Computed values

According to GGA-PBEsol, Au3InSb (P2/m) (+3% uniaxial strain along [001]) has an average strain perpendicular to the loading direction of -1.334 %.
According to GGA-PBE, ordered K0.75Na0.25Pb2 (P3m1) (on the lattice of K3NaAu8) has an electronic DOS in a window of about ±0.4 eV centered on the Fermi energy of 0.288 states/eV per atom.
According to r²SCAN, Ga3PAsSb (P3m1) (remark: doubtful: it includes the strain energy of another functional's geometry) has a formation energy from the elements of -0.35 eV atom⁻¹.
At the GGA-PBE level, fluorite-type PtSn2 (-0.8% biaxial strain in the (001) plane) shows a lowest ω_opt(Γ) (< 0 if imaginary) of 122.5 cm-1.
According to TPSS, Cu3Mg2CdP4 (P-42m) (remark: doubtful: it includes the strain energy of another functional's geometry) has a formation energy from the elements of -0.04 eV atom⁻¹.
At the MACE-MPA-0 (machine-learned potential) level, Zr3O (P6322) (+0.5% biaxial strain in the (10-10) plane) shows an atomic volume of 18.4 Å^3/atom. In experiments on unstrained Zr3O (R-3c), the volume is 17.83 Å³/atom (diffraction).
At the GGA-PBEsol level, germanium carbide (Cm) (remark: doubtful) shows an electronic DOS in a window of about ±0.2 eV centered on the Fermi energy of 0.095 states/eV per atom.
According to GGA-PBEsol, BaFCl (P4/nmm) (-1.5% biaxial strain in the (100) plane, other dimensions held) has a me* of 0.53 m₀.
According to GGA-PBEsol, Ti2NbCu3 (P3m1) (at 15 GPa) has an atomic volume of 13.0 Å^3/atom.
According to GGA-PBEsol, ordered Co2Hf0.5Zr0.5Si2 (C2/m) (+2% uniaxial strain along [100]) has an electronic DOS in a window of about ±0.2 eV centered on the Fermi energy of 0.505 states/eV per atom, an E_strain of 4.510 meV atom⁻¹ and a uniaxial stress (tension positive) of 5.607 GPa.
According to GGA-PBE, Ti6Fe7Ga8Al8 (Fm-3m) has a largest on-site spin moment of 1.720 μ_B.
At the GGA-PBEsol level, Ga3AlAs4 (Pmm2) shows a direction-averaged hole mass mh (harmonic mean) of 0.112 m₀.